Task: estimate the SevenNet-l3i5 (machine-learned potential) result for CoNiSi4 (C2/m, monoclinic).
Answer: V/N 13.0 Å³/atom

Q: What does optB88-vdW give for InCu7O4 (C2/m, monoclinic)?
A: The ΔHf is -0.52 eV/atom.

Task: estimate the PET-OMAD-S (machine-learned potential) result for GeSi9 (Imm2) (+4.5% shear strain between [100] and [001]).
Answer: strain energy Es 8.056 meV/atom and shearing stress 2.761 GPa

Q: What does LDA give for molybdenum sulfide selenide (C2/m, monoclinic) (+2% equibiaxial strain in (100), other strain components zero)?
A: The computed VBM–CBM gap is 0.70 eV.
Measurements on MoSeS (Janus 1H monolayer, P3m1) find an optical gap of 1.75 eV (monolayer, 77 K, photoluminescence).

Q: What does GGA-PBEsol give for Cd4TeS3 (P-43m) (+0.8% uniaxial strain along [111]) (remark: without LO-TO splitting)?
A: The highest-frequency Γ mode without LO–TO splitting is 265 cm^-1.

Q: What does GGA-PBE give for PbSiGe2 (R3m, rhombohedral) (uniaxial [0001] strain of +0.8%)?
A: The mean strain normal to the load axis is -0.160 %.

Task: estimate the HSE result for a freestanding sheet of zinc sulphide.
Answer: computed VBM–CBM gap 3.83 eV

Task: estimate the GLLB-SC result for SnGeSSe (Pm) (+0.75% shear strain between [010] and [100]).
Answer: computed VBM–CBM gap 1.10 eV

Q: What does GGA-PBE give for Zr3Mn3Bi2 (R32) (spins ferromagnetic)?
A: The density of states N(E) averaged over approximately EF ± 0.4 eV is 1.016 states/eV per atom, the spin polarization ratio near the Fermi energy is -13.35 % and the largest local magnetic moment (spin contribution) is 2.739 μB.

Task: estimate the GGA-PBEsol result for Pb2SSe (C2/m).
Answer: ΔHf -0.54 eV/atom

Task: estimate the r2SCAN+rVV10 result for α-mercuric sulfide.
Answer: modulus of rigidity (Hill average) 14.09 GPa, Young's modulus E in the Hill approximation 35.47 GPa, elastic tensor component C11 40.78 GPa, elastic tensor component C12 10.89 GPa, elastic tensor component C13 17.49 GPa and elastic tensor component C33 50.59 GPa
In experiments on it, the C11 is 35.36 GPa (cinnabar, single crystal), the C12 is 7.02 GPa (α (cinnabar), single crystal, constant electric field), the C13 is 8.66 GPa (α (cinnabar), single crystal, constant electric field) and the C33 is 48.6 GPa (α, 300 K).

Task: estimate the PBE+U result for Rb3FeTi7O17 (Cm).
Answer: unit cell dimension a 16.19 Å, b-axis length 3.862 Å, unit-cell parameter c 12.18 Å and β angle of the conventional unit cell 96.70 degrees

Q: What does GGA-PBEsol give for Pb2FeNbO6 (Pmm2, orthorhombic) (collinear AFM, moments changing sign from one (001) plane to the next)?
A: The V/N is 12.8 Å³/atom.

Q: What does SevenNet-l3i5+D3(BJ) (machine-learned potential) give for Mg2Ga2O5 (P21/m, monoclinic)?
A: The ΔHf is -2.28 eV/atom.

Q: What does GGA-PBEsol give for AlBNAs (R3m) (-2.25% biaxial strain in the (0001) plane, other dimensions held)?
A: The mean nearest-neighbour (NN) spacing is 1.770 Å, the shortest center-to-vertex distance in the N coordination polyhedron is 1.572 Å and the distance from nitrogen to the furthest atom in its first coordination sphere is 1.572 Å.

Task: estimate the GGA-PBEsol result for SnGeSiO6 (P2, monoclinic).
Answer: V/N 17.3 Å³/atom

Q: What does MACE-MPA-0 (machine-learned potential) give for NbTaN2 (P-6m2)?
A: The modulus of rigidity (Hill average) is 177.1 GPa, the Young's modulus E in the Hill approximation is 453.0 GPa, the elastic tensor component C11 is 634.0 GPa, the elastic tensor component C12 is 244.4 GPa, the elastic tensor component C13 is 201.8 GPa and the elastic tensor component C33 is 526.0 GPa.

Task: estimate the GGA-PBEsol result for Co11Pd3 (P3m1, trigonal) (-2.4% equibiaxial strain in (0001)).
Answer: density of states N(E) averaged over approximately EF ± 0.4 eV 0.880 states/eV per atom, spin polarization ratio near the Fermi energy -59.05 %, largest local magnetic moment (spin contribution) 1.815 μB and mean in-plane stress (negative in compression) -13.05 GPa

Task: estimate the AM05 result for B2 tin(II) telluride.
Answer: computed VBM–CBM gap 0.00 eV
As measured, SnTe (NaCl type, Fm-3m) has a band gap of 0.3 eV.

Task: estimate the GGA-PBEsol result for aluminum oxide (R-3, rhombohedral).
Answer: shear sound speed (polycrystalline) 5.900 km s⁻¹ and Debye temperature ΘD from the average sound velocity 934.3 K
As measured, Al2O3 (corundum, R-3c) has a Debye temperature of 1040 K (approximate value). As measured, Al2O3 (α-corundum structure, R-3c) has a transverse speed of sound of 6.37 km/s (polycrystal, bulk density 3.972 g/cm3).

Q: What does LDA give for GeSi2O6 (C2, monoclinic) (uniaxial [001] strain of -1.2%)?
A: The conduction-band effective mass is 0.52 mₑ.

Q: What does MACE-MPA-0+D3(BJ) (machine-learned potential) give for YSc2In2N5 (Immm, orthorhombic) (+1.6% equibiaxial strain in (001))?
A: The strain energy Es is 8.048 meV/atom and the mean in-plane stress (negative in compression) is 6.354 GPa.

Task: estimate the LDA result for GaAlAsSb (P3m1, trigonal) (uniaxial [0001] strain of +1.6%) (remark: without LO-TO splitting).
Answer: highest-frequency Γ mode without LO–TO splitting 328 cm^-1

Task: estimate the GGA-PBEsol result for a freestanding sheet of tungsten dioxide.
Answer: average two-dimensional elastic modulus E2D 246.6 N/m